DFT results

| Crystal | Space group | Case | lab value | Functional | Cell volume per atom [Å³ per atom] |
|---|---|---|---|---|---|
| NSc₃ | #139 | - | - | r2SCAN | 18 |
| Al₂Au₂Zr | #216 | - | - | r2SCAN | 18 |
| GeMnTi₆ | #200 | - | - | r2SCAN | 16 |
| F₅Fe₃O₂ | #14 | - | - | HSE06 | 12 |
| Rh₂SbTe₆ | #148 | nonmagnetic calculation | - | r2SCAN+rVV10 | 26 |
| orthorhombic bismuth vanadate | - | - | volume = 13.51 Å³/atom (diffraction) | r2SCAN | 13 |
| B₂Ru₅ | #15 | - | - | r2SCAN | 12 |
| B₃CrFe₃ | #62 | - | - | r2SCAN | 9 |
| Cr₈F₄₈HgSc₈ | #216 | - | - | r2SCAN+U | 15 |
| AcFeNi₂ | #166 | - | - | PBEsol | 18 |
| Mo₄S₈Ti | #216 | - | - | r2SCAN | 18 |
| FeGePdS₄Sn | #7 | - | - | r2SCAN+rVV10 | 20 |
| FO₄Sn₂V | #14 | - | - | r2SCAN+rVV10 | 13 |
| Mn2Fe8O5(PO4)5 | C2/c | - | - | r2SCAN+U | 11 |
| Ge₃ScZn₂ | #156 | - | - | r2SCAN | 19 |
| TaMoCrC | P4/nmm | - | - | r2SCAN | 13 |
| Cu₄O₅W | #79 | - | - | r2SCAN | 13 |
| Rh₂S₃Si₃ | #148 | - | - | r2SCAN | 17 |
| Co₂O₃ (cobalt(III) oxide) | #12 | - | - | r2SCAN | 10 |
| AgB₂Fe₂Mg₃O₁₀ | #55 | - | - | r2SCAN+U | 10 |
| CuHf2O5 | P212121 | - | - | r2SCAN | 12 |
| AlH₄NNa₄ | #36 | - | - | r2SCAN+rVV10 | 13 |
| Sr3Zn2O5 | Cmcm | - | - | r2SCAN | 15 |
| monoclinic MnMoO₆Sr₂ | - | - | volume = 12.81 Å³/atom (diffraction) | r2SCAN+U | 13 |
| C₂GaMo₃ | #187 | - | - | r2SCAN | 12 |
| GeW₂ | #129 | - | - | r2SCAN | 15 |
| FeGaHf | #189 | - | - | r2SCAN | 16 |
| MnSe₃Zr | #161 | - | - | r2SCAN+rVV10 | 23 |
| Mn3CuPo4 | Pccm | - | - | r2SCAN | 31 |
| Hf₇NiPd₉ScSn₈ | #160 | - | - | r2SCAN | 20 |
| CoIn₂Lu | #63 | - | - | r2SCAN | 20 |
| BiLaO₄Zn | #113 | - | - | r2SCAN+rVV10 | 15 |